First-principles data

tetragonal Sb₄GaNAs₄ [#82] was studied in r2SCAN meta-GGA, where its density of states within about 0.2 eV of the Fermi level equals 0.095 states/eV per atom.
orthorhombic Cu₂GeSTe₂ [#44] was studied in HSE06 hybrid DFT, where its formation energy equals -0.21 eV/atom.
tetragonal Rb₂PoI₆ [#87] was studied in LAK, where its volume equals 46.5 Å³/atom.
δ′-Ti2N [I41/amd] (-3% biaxial strain in the (100) plane, other dimensions held) was studied in r2SCAN meta-GGA, where its density of states within about 0.2 eV of the Fermi level equals 0.432 states/eV per atom, its energy relative to the unstrained cell equals 34.42 meV/atom and its mean in-plane stress, positive in tension equals -15.70 GPa.
Within DFT-LDA, cinnabar (mercury sulfide) [#154] (+0.75% shear strain between [0001] and [1-100]) is found to have a lowest optical phonon at the zone centre (negative if imaginary) of 41.37 cm⁻¹.
h-BN [P63/mmc] was studied in DFT-LDA (remark: without LO-TO splitting), where its highest zone-center phonon equals 1392 cm-1. In experiments on BN (P63/mmc), the highest zone-centre phonon is 1367 cm⁻¹ (hexagonal, AA' stacking, infrared spectroscopy).
Within DFT-LDA, orthorhombic TaV₂MoP₄ [#25] is found to have a volume of 13.7 Å³/atom.
orthorhombic Mg₅ScPd₃Zn₃ [#44] was studied in r2SCAN meta-GGA, where its theoretical band gap equals 0.00 eV.
tetragonal ordered Hf₀.₅Zr₀.₅TaGe [#107] (+0.5% uniaxial strain along [110]) was studied in r2SCAN meta-GGA, where its lowest optical phonon at the zone centre (negative if imaginary) equals 99.83 cm⁻¹.
Within DFT (PBEsol), tetragonal ordered Mg₀.₄Cd₀.₆Se [#119] is found to have a volume of 27.3 Å³/atom.
Within DFT (PBEsol), NaLiCdSiS2Se2 [P1] is found to have a volume of 23.5 Å³/atom.
Pb4MgS5 [R-3m] was studied in r2SCAN meta-GGA (remark: without LO-TO splitting), where its highest zone-center phonon equals 285 cm-1.
Within HSE06 hybrid DFT, orthorhombic Y₃GaO₆ [#36] (at 4 GPa) is found to have a theoretical band gap of 5.58 eV. Experiment gives Y3GaO6 (Cmc21) at ambient pressure a band gap of 5.49 eV (powder, UV-visible absorption).
Within LAK, Y2O2Te [I4/mmm] (on the lattice of La2O2Te) is found to have a theoretical band gap of 1.28 eV.
Within SevenNet-l3i5 (machine-learned potential), monoclinic ordered InSb₀.₇₅P₀.₂₅ [#8] (+2% uniaxial strain along [001]) is found to have a volume of 34.1 Å³/atom.
tetragonal CsCo₂P₂ [#139] was studied in SevenNet-0 (machine-learned potential), where its volume equals 20.3 Å³/atom.
Within MS-B86bl, Ru3Sb [P63/mmc] is found to have a density of states within about 0.2 eV of the Fermi level of 1.513 states/eV per atom.
W2MoSi [Ama2] (on the lattice of V2MoSi) was studied in HSE06 hybrid DFT, where its density of states within about 0.2 eV of the Fermi level equals 0.276 states/eV per atom.
Within PET-OMat-S (machine-learned potential), rhombohedral Zr₂SnN [#160] is found to have a volume of 17.4 Å³/atom.
Within GFN1-xTB (tight binding), trigonal ordered In₀.₅Al₀.₅P₀.₅As₀.₅ [#156] (-4.5% uniaxial strain along [1-100], other dimensions held) is found to have an energy relative to the unstrained cell of 9.758 meV/atom and a uniaxial stress, positive in tension of -2.539 GPa.
Within mBEEF, trigonal ordered Na₀.₅Li₀.₅TaS₂ [#164] (-1.5% biaxial strain in the (0001) plane, other dimensions held) is found to have an energy relative to the unstrained cell of 4.984 meV/atom and a mean in-plane stress, positive in tension of -4.141 GPa.
Within DFT-LDA, Sr2Ni3P4 [P-4m2] is found to have a formation energy of -0.86 eV/atom.
monoclinic CaBi₂S₂O₂ [#8] was studied in TASK, where its electron effective mass equals 0.75 m_e.
SrBeSbH [P3m1] was studied in HSE06 hybrid DFT, where its theoretical band gap equals 1.97 eV.
rhombohedral Ag₂Ni₃As [#166] was studied in r2SCAN meta-GGA, where its resistivity at 300 K equals 23.5 μΩ cm.
Within PET-OMat-S (machine-learned potential), tetragonal Cu₂HgPbS₄ [#121] is found to have a volume of 22.8 Å³/atom.
ScGa2AlN4 [P-42m] (-2.4% biaxial strain in the (100) plane, other dimensions held) was studied in DFT (PBEsol), where its theoretical band gap equals 2.78 eV.
Within r2SCAN meta-GGA, Al4NP2As [Pmm2] (remark: doubtful) is found to have a mean electronic relative permittivity of 7.675 and a long-wavelength refractive index (mean over directions) of 2.770.
tetragonal BiCuOTe (bismuth copper oxytelluride) [#129] was studied in DFT-LDA, where its volume equals 18.4 Å³/atom.
Within MS-PBEl, tetragonal ZrZnAl₂ [#123] (at 1.5 GPa) is found to have a volume of 16.6 Å³/atom.
rhombohedral NaLuPo₂ [#166] was studied in MS0, where its volume equals 32.4 Å³/atom.
Within DFT (PBEsol), monoclinic Zn₆SSe₂Te₃ [#6] is found to have an elastic Debye temperature of 253.6 K.